| Compound | Symmetry | System | Theory | Remark | Result | experiment |
|---|---|---|---|---|---|---|
| Pd$_8$YSr$_3$ | Cm | neutral Pd vacancy (site 3 of 4), 36-atom simulation cell, with respect to the elemental phases | rev-vdW-DF2 | doubtful: it includes the strain energy of another functional's geometry | defect formation enthalpy ΔH$_f$ 1.91 eV | - |
| Pt$_3$Pd$_5$Si | Imm2 | - | PET-MAD-S 1.6 (machine-learned potential) | - | arithmetic mean of the Voigt and Reuss shear moduli 33.23 GPa; Young's modulus (Voigt–Reuss–Hill average) 93.81 GPa; maximum zone-centre vibrational frequency of the computational cell 222.8 cm-1; Poisson's ratio (Voigt–Reuss–Hill average) 0.411; longitudinal sound velocity v$_l$ (polycrystalline) 3.925 km/s; polycrystalline transverse sound velocity 1.523 km/s | - |
| Sc6Ir5 | Immm | - | PBEsol | - | density of states within about 0.4 eV of the Fermi energy 0.418 states/eV per atom; arithmetic mean of the Voigt and Reuss shear moduli 65.83 GPa; Young's modulus (Voigt–Reuss–Hill average) 172.5 GPa; Poisson's ratio (Voigt–Reuss–Hill average) 0.310; longitudinal sound velocity v$_l$ (polycrystalline) 4.740 km/s; polycrystalline transverse sound velocity 2.486 km/s | - |
| SnGa$_2$La$_5$ | I4/mcm | neutral Ga antisite on the Sn site, 32-atom host supercell | PBEsol | - | density of states within about 0.4 eV of the Fermi energy 1.174 states/eV per atom | - |
| CdSiAsP | I2$_1$2$_1$2$_1$ | neutral As antisite on the P site, 32-atom host supercell | HSE12 | - | computed max. energy gap near E$_F$ 2.046 eV; computed energy separation between the highest filled and lowest empty states 2.046 eV | - |
| NiV$_8$(100) slab | I4/mmm | 4.3 Å thin film | r2SCAN | doubtful: the cells may be in different spin or electronic states, so their differences needn't come from the stated change | E$_{surf}$ 3.08 J m⁻² | - |
| NbCuTe2 | P21/m | (010) surface, 5.7 Å film | PBEsol | - | conduction band minimum below the vacuum level 4.35 eV | - |
| Cd2Hg4Se3Te3 | Cm | In substituting for Hg (next to 2 Se and 2 Te), 1 in 12 | PBEsol | doubtful | energy of substitution -0.21 eV | - |
| Pt$_3$Fe$_2$(010) slab | Fdd2 | 6.5 Å thin film | BLYP | - | density of states within about 0.2 eV of the Fermi energy 0.772 states/eV per atom; spin polarisation in the vicinity of the Fermi level -43.48 %; highest spin magnetic moment among all atomic sites 3.232 Bohr magnetons | - |
| SnHf$_2$Se$_6$ | P$\bar{3}$1m | two-dimensional crystal, 3 monolayers | HSE06+D3 | - | cleavage energy 0.24 J m⁻² | - |
| LaY2In6 | P6/mmm | (10-10) surface, 22.1 Å film | MS-PBEl | - | workfunction 3.96 eV | - |
| PdMg$_3$(11$\bar{2}$0) slab | P6$_3$/mmc | 11.5 Å thin film | SCAN+rVV10 | doubtful: it includes the strain energy of another functional's geometry | E$_{surf}$ 1.09 J m⁻² | - |
| Ga$_6$Ca$_2$SiGe | Amm2 | - | r2SCAN | - | density 4.943 g/cm^3; average distance from each atom to its closest neighbor 2.661 angstrom; cell length a 6.336 angstrom; lattice parameter b 6.342 angstrom; unit cell dimension c 10.02 angstrom; average bond length from Ca to its 18 closest atoms 3.424 angstrom | - |
| Al$_2$Pd$_3$Hf | P$\bar{3}$m1 | substitutional Au on the Pd site (next to 7 Al, 1 Hf and 6 Pd), substituted fraction x = 1/18 | HSE06 | doubtful: it includes the strain energy of another functional's geometry | energy of substitution 1.19 eV | - |
| tetragonal double perovskite AuAgCs$_2$Cl$_6$(100) slab | - | 10.8 Å thin film | HISS+SOC | - | ionization energy 7.43 eV | - |
| Fe7Co2 | P-3m1 | - | r2SCAN+rVV10 | - | density of states within about 0.2 eV of the Fermi energy 0.368 states/eV per atom; spin polarisation in the vicinity of the Fermi level -32.47 %; highest spin magnetic moment among all atomic sites 2.871 Bohr magnetons | - |
| Co$_2$Mn$_2$SiGe | P$\bar{6}$m2 | - | PBEsol+DMFT | - | maximum PM-phase persistent d-shell moment 2.538 Bohr magnetons; largest instantaneous d-shell moment m$_{inst}$ 2.943 Bohr magnetons | - |
| Pt3AgCu8 | C2/m | - | PBEsol | - | elastic Debye temperature θ$_D$ 301.6 K | - |
| InCu$_2$Pd | P4/mmm | neutral Cu vacancy, 32-atom simulation cell, with respect to the elemental phases | PBEsol | - | defect formation enthalpy ΔH$_f$ 0.53 eV | - |
| SnHfS$_4$ | P3m1 | substitutional La on the Hf site (site 1 of 2), substituted fraction x = 1/6 | HSE06+D3(BJ) | doubtful | computed max. energy gap near E$_F$ 0.645 eV; total spin moment per cell 1 Bohr magnetons | - |
| wolframite-type NbScO$_4$ | P2/c | substitutional Ag on the Sc site, substituted fraction x = 1/4 | HSE06 | - | computed max. energy gap near E$_F$ 2.493 eV; computed energy separation between the highest filled and lowest empty states 1.601 eV; total spin moment per cell 2 Bohr magnetons; highest spin magnetic moment among all atomic sites 0.868 Bohr magnetons | undoped NbScO4 (monoclinic wolframite-type, P2/c): band gap = 4.8 eV (powder, UV-vis diffuse reflectance) |
| Ra2ZnBi2 | C2/c | neutral Zn interstitial, 30-atom cell | r2SCAN | - | largest host-atom relaxation distance 0.147 angstrom | - |
| HgCsBrI$_2$(001) slab | P2$_1$/m | 8.2 Å thin film | LDA | - | conduction band minimum below the vacuum level 3.75 eV | - |
| MnUBa$_2$S$_6$ | Fm$\bar{3}$m | - | SOGGA | - | net spin moment 0.50 μB/atom | - |